{"compound": "Ca5As8", "space_group": "C2/m, No. 12", "method": "optPBE-vdW", "calculated E_g [eV]": 0.39}
{"compound": "In4PAs2Sb", "space_group": "R3m, No. 160", "method": "DFT (PBEsol)", "remark": "without LO-TO splitting", "maximum zone-center phonon frequency (no LO-TO splitting) [cm⁻¹]": 301}
{"compound": "InPd4Sr", "space_group": "F-43m, No. 216", "method": "r²SCAN-L", "mean atomic volume [Å3/atom]": 19.3}
{"compound": "Sc2Se3 (scandium(III) selenide)", "space_group": "C2/m, No. 12", "method": "PET-OMat-S (machine-learned potential)", "arithmetic mean of the Voigt and Reuss shear moduli [GPa]": 31.08, "Young's modulus (Voigt–Reuss–Hill average) [GPa]": 76.98, "relative energy vs. the R-3 polymorph [meV/atom]": -15.72, "Poisson's ratio ν_H in the Hill approximation": 0.238, "longitudinal wave velocity of the polycrystalline aggregate [km/s]": 4.512, "polycrystalline transverse sound velocity [km/s]": 2.645}
{"compound": "Pt5TiP", "space_group": "P4/mmm, No. 123", "method": "DFT (LDA)", "remark": "doubtful: it includes the strain energy of another functional's geometry", "formation energy per atom [eV/atom]": -0.69}
{"compound": "RhY2Si2", "space_group": "P4/mbm, No. 127", "method": "PET-OMAD-S (machine-learned potential)", "formation energy per atom [eV/atom]": -1.00}
{"compound": "SnAu", "space_group": "P2/m, No. 10", "experiment": "SnAu (P63/mmc): formation enthalpy -30.5 kJ/mol (at 273 K, by metal solution calorimetry)", "method": "DFT (r2SCAN)", "formation energy per atom [eV/atom]": 0.08}
{"compound": "Al2CaSeTe3", "space_group": "P1, No. 1", "method": "DFT (LDA)", "mean atomic volume [Å3/atom]": 29.7}
{"compound": "YZn3", "space_group": "Pm-3m, No. 221", "method": "HSE12", "remark": "without LO-TO splitting", "maximum zone-center phonon frequency (no LO-TO splitting) [cm⁻¹]": 185}
{"compound": "Zn2As2O7", "space_group": "C2/m", "method": "GW (G0W0 from r²SCAN)", "calculated E_g [eV]": 4.70}
{"compound": "rutile ruthenium dioxide", "system": "-1.5% biaxial strain in the (001) plane", "experiment": "unstrained RuO2 (P42/mnm): volume 10.46 Å³/atom (diffraction)", "method": "mBEEF", "mean atomic volume [Å3/atom]": 10.2}
{"compound": "GaZn2AgBa", "space_group": "Imm2, No. 44", "system": "at 2 GPa", "method": "r²SCAN+SOC", "N(E) within ~0.2 eV of E_F [states/eV per atom]": 0.417}